Calculated properties

| formula | space group | system | theory | remark | volume [Å³/atom] | experiment |
|---|---|---|---|---|---|---|
| CdMg₃SeTe₃ | Amm2 | - | HSE03 | - | 32.3 | - |
| L12 Pt₃In | - | ε_biax = -0.8% in the (111) plane | HSE | - | 15.9 | unstrained Pt3In (Pm-3m): volume = 15.86 Å³/atom (diffraction) |
| C15 TiCo2 | Fd-3m | - | MS-PBEl | - | 11.9 | volume = 12.55 Å³/atom (diffraction) |
| Sc3Rh2Pt | P4/mmm | - | GGA-PBEsol | - | 16.6 | - |
| NaBaScWO₆ | F-43m | - | r²SCAN | - | 13.1 | - |
| Lu₃GaC | Pm-3m | - | HSE03 | - | 21.1 | - |
| InAl₃P₂Sb₂ | Cm | ε_biax = +2% in the (001) plane | HSE | - | 26.4 | - |
| GeAs₂S₄ | R-3m | - | r2SCAN+rVV10 | - | 20.1 | - |
| InAl₅Sb₆ | P3m1 | - | PET-OMat-S (machine-learned potential) | - | 31.2 | - |
| Sc4CN | P2/m | - | GGA-PBEsol | - | 16.6 | - |
| Mg₄Hg₃S₆Se | R3m | under 1 GPa | r²SCAN | - | 24.1 | - |
| AlBN2 | Pmc21 | -2.4% biaxial strain in the (100) plane | GGA-PBEsol | - | 7.8 | - |
| NiPtGe | F-43m | - | MS1 | - | 14.7 | - |
| Bi₃InS₆ | R3m | ε_biax = +1.5% in the (0001) plane | HSE06+D3(BJ) | - | 24.2 | - |
| MgZnO2 | P63mc | at 6 GPa | r²SCAN | - | 11.4 | - |
| Mg₃Zn₂Se₅ | I-4m2 | uniaxial strain ε = +3% along [110] | optB88-vdW | - | 25.6 | - |
| SrLaSbS | R3m | - | GGA-PBEsol | - | 30.5 | - |
| MnCo2Bi | Immm | - | HSE | - | 15.1 | - |
| tetragonal platinum monosulfide | - | uniaxial strain ε = -1.5% along [100] | GGA-PBEsol | - | 18.1 | unstrained PtS (P42/mmc): volume = 18.36 Å³/atom (diffraction) |
| Ga₂SbSe₄ | I4/m | - | HSE | - | 27.0 | - |
| BeSe (beryllium selenide) | P4₂/mnm | uniaxial strain ε = +1% along [001] | SCAN | - | 18.0 | - |
| ZrZnCoAl | F-43m | - | vdW-DF2 | - | 15.9 | - |
| TiCo₄Cu₃ | I4/mmm | - | r²SCAN | doubtful | 11.7 | - |
| Cd4BeSe2Te3 | Imm2 | - | r²SCAN | - | 30.0 | - |